crystal; symmetry; system; method; remark; result; expt.
LiZr8CoPd8Pb8; F-43m; -; r²SCAN; the magnetic order is undecided; "maximum magnetic moment on an individual atom 1.84 μ_B; spontaneous magnetization 0.04 T; abs(P(EF)) 7 %; energy gain of the FM state over the most stable alternative spin configuration -0.3 meV per magnetic atom"; -
orthorhombic GeRuO₃; #36; -; PET-OMat, harmonic, on a structure that the potential relaxed and DFT didn't; -; "lowest zone-center optical phonon frequency (MLIP, imaginary shown as negative) 23 cm⁻¹; ω_max(Γ) (MLIP, no LO-TO splitting) 791 cm⁻¹; MLIP-predicted frequency of the softest cell-doubling mode (negative for an unstable mode) -203 cm⁻¹; imaginary soft-mode frequency from an ML potential (most negative value, 0 if none) -203 cm⁻¹; maximum phonon frequency (machine-learning potential) 809 cm⁻¹"; -
cubic Co₃Si; #225; -; r²SCAN; -; "density 7.99 g/cm^3; energy relative to competing phases -1 meV per atom; cohesive energy 4.95 eV per atom; total density of states (TDOS) at EF 0.70 per eV per atom"; -
monoclinic Sn₂SbO₆; #4; -; r²SCAN+rVV10; -; "density 6.81 g/cm^3; energy relative to competing phases 15 meV per atom; cohesive energy 4.79 eV per atom"; -
CuAuGeSe3; Pna21; -; r²SCAN+rVV10; -; calculated direct gap Eg^dir 1.20 eV; -
tetragonal BaLaAgFeO₅; #129; -; r²SCAN+U; -; "G 50 GPa; Young's modulus 130 GPa"; -
cubic Sn₃Sb₄; #215; -; r²SCAN+rVV10; -; cell volume per atom 34.2 Å³ per atom; -
monoclinic FePd₃Ge₄; #6; double counting: fixed, bands: r2scan, kelvin: 600; r²SCAN+DMFT at 600 K with a fixed double counting, paramagnetic; -; "PM-state E_gap (DMFT) 0.0 eV; maximum persistent local magnetic moment along one axis in the paramagnetic state (DMFT) 0.75 μ_B; largest instantaneous local magnetic moment along one axis from DMFT 1.84 μ_B"; -
cubic KTaO₃; -; -; r²SCAN; -; formation energy from the elements -2.93 eV per atom; formation enthalpy -1408 kJ/mol (perovskite, powder, calorimetry)
Sr4CoFeN4; Pnma; -; r²SCAN; -; cell volume per atom 18.1 Å³ per atom; -
calciborite (CaB2O4); Pccn; -; r²SCAN; -; formation energy from the elements -2.94 eV per atom; CaB2O4 (Pbcn): formation enthalpy -2031 kJ/mol (298 K)
tetragonal La₃MnN₅; #140; -; r²SCAN; -; net magnetization 0.11 Bohr magnetons per atom; -
Sm5Ni3C; Cmcm; -; r²SCAN; -; "density 7.95 g/cm^3; total density of states (TDOS) at EF 0.679 per eV per atom"; -
Mn4Pd3Zn; Pmmm; (010) surface; r²SCAN; -; surface energy γ 1.63 J m⁻²; -
tetragonal MgZn₃S₄; #139; -; r²SCAN; -; "density 4.36 g/cm^3; energy relative to competing phases 241 meV per atom; cohesive energy 3.16 eV per atom"; -
orthorhombic AlB₄O₇F; #59; -; r²SCAN; -; cell volume per atom 7.3 Å³ per atom; -